Relaxed structures from a DFT study of Hf on Cd's site in CdTe (F-43m)

They can include metastable forms and reference structures, such as a clean host or a free molecule. Learned potentials proposed many of the starting structures, and made any amorphous part.

A periodic cell (Cd26HfTe27, charge +1, net moment 1 μB), relaxed in DD-RSH-CAM with forces of up to 0.16 eV/Å left:
54
Lattice="9.7754 0 -9.7754 0 9.7754 -9.7754 9.7754 9.7754 0" pbc="T T T"
Te 11.384 11.388 -17.955
Te 14.648 14.646 -17.915
Te 17.888 17.907 -17.939
Te 11.401 8.155 -14.663
Te 8.157 11.397 -14.657
Te 14.666 11.421 -14.661
Te 11.422 14.654 -14.663
Te 17.909 14.659 -14.666
Te 14.663 17.912 -14.664
Cd 6.523 6.53 -13.024
Cd 9.78 9.782 -13.014
Cd 13.033 13.033 -13.014
Te 11.404 4.903 -11.406
Te 8.145 8.145 -11.405
Te 14.654 8.145 -11.407
Te 4.901 11.404 -11.402
Te 11.405 11.401 -11.399
Te 17.942 11.392 -11.378
Te 8.153 14.653 -11.405
Te 14.676 14.652 -11.408
Te 11.441 17.914 -11.388
Cd 9.774 6.539 -9.776
Cd 6.529 9.781 -9.773
Cd 13.027 9.78 -9.774
Cd 9.777 13.031 -9.772
Hf 9.77 19.51 -9.78
Cd 6.507 3.281 -9.743
Cd 3.304 6.488 -9.738
Te 8.148 4.901 -8.146
Te 4.899 8.15 -8.139
Te 11.405 8.142 -8.149
Te 8.148 11.4 -8.149
Te 14.652 11.403 -8.149
Te 11.399 14.658 -8.148
Cd 6.485 0.047 -6.485
Cd 3.254 3.267 -6.512
Cd 9.734 3.303 -6.487
Cd 0.033 6.499 -6.486
Cd 6.515 6.522 -6.502
Cd 13.03 6.531 -6.526
Cd 3.287 9.765 -6.493
Cd 9.776 9.778 -6.534
Cd 6.526 13.033 -6.531
Te 4.887 4.878 -4.889
Te 8.159 8.144 -4.889
Te 11.395 11.396 -4.896
Cd 3.297 0.049 -3.291
Cd 0.045 3.304 -3.289
Cd 6.522 3.267 -3.265
Cd 3.265 6.525 -3.273
Cd 9.756 6.492 -3.281
Cd 6.498 9.755 -3.282
Cd 3.271 3.283 -0.036
Cd 6.473 6.477 -0.033
